* monazite-type lanthanum vanadate, r²SCAN-relaxed geometry: G0W0@PBE calculated smallest valence-to-conduction band separation at the same k-point 5.57 eV
* Ag4O5Te (I4/m, no. 87): GW (G0W0@HSE06) calculated smallest valence-to-conduction band separation at the same k-point 1.48 eV, Z_VBM 0.74, quasiparticle renormalization factor Z at the CBM 0.78
* CaVSb2O8 (Cmmm): HSE06 calculated smallest valence-to-conduction band separation at the same k-point 2.34 eV, calculated fundamental gap including spin–orbit effects 2.18 eV
* Cu2CdSnTe2S2 (Fmm2): GW (G0W0@HSE06) calculated smallest valence-to-conduction band separation at the same k-point 0.82 eV
* Cu2GeHgS3Se (Cm, no. 8): GW (G0W0@HSE06) calculated smallest valence-to-conduction band separation at the same k-point 1.16 eV, calculated fundamental gap including spin–orbit effects 1.15 eV, calculated smallest direct gap including spin–orbit coupling (SOC) 1.15 eV
* BaCu2GeS4 (P3_121, no. 152), r²SCAN-relaxed geometry: G0W0@HSE06 calculated smallest valence-to-conduction band separation at the same k-point 2.81 eV [lab value: band gap = 2.47 eV (powder)]
* IrMnSiTi (F-43m, no. 216): GW (G0W0@r2SCAN) calculated smallest valence-to-conduction band separation at the same k-point 0.95 eV, calculated fundamental gap including spin–orbit effects 0.70 eV, calculated smallest direct gap including spin–orbit coupling (SOC) 0.92 eV
* AgCuGeSe3 (Cc): GW (G0W0@HSE06) calculated smallest valence-to-conduction band separation at the same k-point 0.58 eV